At the hybrid DFT (HSE06) level, Bi<sub>2</sub>LuO<sub>4</sub>Br [P4/mmm, #123] shows a calculated minimum direct energy gap of 2.83 eV.
According to DFT (r2SCAN), Ga<sub>2</sub>Zr<sub>5</sub>C<sub>3</sub>(01-15) [R-3m, #166] has a surface energy of 1.97 J m-2.
According to r2SCAN+rVV10, CAsON<sub>2</sub>S<sub>2</sub>F<sub>5</sub> [P2<sub>1</sub>/c, #14] has a volume of 13.8 A^3/atom. Measurements on it find a volume of 14.87 Å³/atom (diffraction).
According to DFT (r2SCAN), K2C2O4 [Pbam] has a ρ of 2.44 g/cm³, an energy above the convex hull of competing phases of 33 meV atom⁻¹ and an E<sub>coh</sub> per atom of 5.20 eV per atom.